compound & symmetry & case & theory & remark & result & lab value \\
\hline
Cd$_2$NiO$_3$ & #164 & up-up-down-down antiferromagnetic order & DFT (PBEsol) & - & mean distance to the closest neighbouring atom 2.225 Å & - \\
FeNi$_3$S$_4$ & #215 & - & DFT-LDA & - & E$_{form}$ -0.61 eV per atom & - \\
BiGeSe$_3$ & #148 & - & GW (G₀W₀@HSE06) & - & computed band gap 1.31 eV & - \\
K$_4$O$_5$W & #79 & +2% biaxial strain parallel to (110) & mBJ & - & computed band gap 5.02 eV & - \\
C$_4$H$_6$As$_{10}$ & #14 & - & r2SCAN+D3(BJ) & - & computed direct gap E$_g$,dir 0.414 eV & - \\
Nb3TeI7 & P3m1 & +1.6% uniaxial strain along [11-20] & HSE06+D3(BJ) & - & computed direct gap E$_g$,dir 1.191 eV & - \\
Se$_4$SnTi & #44 & - & r2SCAN+rVV10 & doubtful & electron effective mass m* 0.61 m_e & - \\
Co$_4$NaO$_8$Y & #216 & -2% biaxial strain parallel to (001) & r2SCAN meta-GGA & - & energy relative to the unstrained structure 2.530 meV per atom; average of the two in-plane principal stresses (tension taken as positive) -1.906 GPa & - \\
AgSbS2 & P4mm & - & DFT (PBEsol) & - & E$_{form}$ -0.17 eV per atom & AgSbS2 (phase not stated): formation enthalpy -103 kJ/mol (298 K, EMF) \\
As$_3$B$_2$Ga & #186 & -0.5% biaxial strain parallel to (0001) & r2SCAN meta-GGA & - & ε$_⊥$ (normal to the (0001) plane) 0.113 % & - \\
Co5Pb & Cmmm & - & BEEF-vdW & - & average volume per atom 13.1 Å^3/atom & - \\
Au$_3$In & #59 & - & DFT (PBEsol) & - & DOS within ~0.2 eV of E$_F$ 0.304 states/eV per atom & - \\
Co$_6$Fe$_5$In & #71 & - & HSE06 hybrid DFT & - & DOS within ~0.4 eV of E$_F$ 0.150 states/eV per atom; spin polarisation near the Fermi level 51.52 %; maximum spin magnetic moment on a single atom 3.260 μ_B & - \\
Fe$_2$Hf & #227 & up-up-down-down antiferromagnetic order & DFT (PBEsol) & - & mean distance to the closest neighbouring atom 2.570 Å & - \\
Cu$_3$NiRu$_5$ & #44 & +1% biaxial strain parallel to (001) & DFT (PBEsol) & - & DOS within ~0.2 eV of E$_F$ 0.960 states/eV per atom; energy relative to the unstrained structure 3.419 meV per atom; average of the two in-plane principal stresses (tension taken as positive) 4.445 GPa & - \\
AuCs$_2$Sb & #63 & - & DFT (PBEsol) & - & compression modulus 14 GPa & - \\
Mg3Zn5S6Te2 & P3m1 & - & r2SCAN meta-GGA & - & direction-averaged hole mass m$_h$ (harmonic mean) 0.334 m_e; modulus of rigidity (Hill average) 25.47 GPa; Hill Young's modulus E$_H$ 67.11 GPa; elastic tensor component C$_{11}$ 99.49 GPa; elastic tensor component C$_{12}$ 46.80 GPa & - \\
C$_2$H$_2$N$_2$O & #62 & under 2 GPa pressure & evGW0@r2SCAN & - & computed band gap 7.36 eV & - \\
C$_4$H$_{20}$B$_4$Cl$_2$N$_2$O$_6$ & #2 & under 2 GPa pressure & rVV10 & - & average volume per atom 8.3 Å^3/atom & - \\
cinnabar (mercury sulfide) & #154 & +1.5% biaxial (11$\bar{2}$0) strain at constant perpendicular cell length & HSE06+D3 & doubtful: two programs disagree under rev-vdW-DF2 & computed band gap 2.66 eV & unstrained HgS (P3121): band gap 2.1 eV (red form) \\
CdLi$_2$Mg & #216 & - & r2SCAN meta-GGA & without LO-TO splitting & top zone-centre optical mode 336 cm^-1 & - \\
MnP-type WP & Pnma & - & PET-OMAD-S (machine-learned potential) & - & average volume per atom 14.3 Å^3/atom & volume 14.39 Å³/atom (diffraction) \\
Ga$_6$IrSeTe & #174 & - & r2SCAN meta-GGA & - & average volume per atom 20.2 Å^3/atom & - \\
Bi$_2$O$_4$Sr & #12 & under 1 GPa pressure & PET-OMAD-S+D3(BJ) (machine-learned potential) & - & average volume per atom 16.2 Å^3/atom & - \\
NiRu$_5$Si$_6$ & #12 & +2% [010] uniaxial strain & SevenNet-l3i5 (machine-learned potential) & - & energy relative to the unstrained structure 2.991 meV per atom; uniaxial stress (tension positive) 3.785 GPa & - \\
Ag$_2$Cu$_5$ & #139 & starting from the I4/mmm structure & SevenNet-l3i5 (machine-learned potential) & - & lowest ω$_{opt}$(Γ) (< 0 if imaginary) 69.62 cm^-1 & - \\
Ag5Sn2 & P-1 & - & r2SCAN meta-GGA & - & ρ$_{calc}$ 9.486 g cm⁻³; mean distance to the closest neighbouring atom 2.902 Å; unit-cell edge length a 5.126 Å; b 5.159 Å; unit-cell edge length c 5.426 Å; mean Sn-site bond distance (CN = 12) 3.038 Å & - \\
Cu$_2$HfMnS$_4$ & #42 & - & r2SCAN meta-GGA & - & compression modulus 75 GPa & - \\
AlB$_2$Ga$_2$N$_5$ & #44 & under +5.4% shear between [010] and [001] & HSE06 hybrid DFT & - & computed band gap 4.16 eV & - \\
Mo$_3$Ta$_5$ & #123 & - & BEEF-vdW & - & DOS within ~0.4 eV of E$_F$ 0.930 states/eV per atom & - \\
Nb$_5$Ni & #65 & +1% [001] uniaxial strain & MACE-MPA-0 (machine-learned potential) & - & average volume per atom 17.0 Å^3/atom & unstrained Nb5Ni (Fd-3m): volume 16.44 Å³/atom (diffraction) \\
Na2CdSiSe4 & I-42m & - & DFT (PBEsol) & - & electron effective mass m* 0.19 m_e & - \\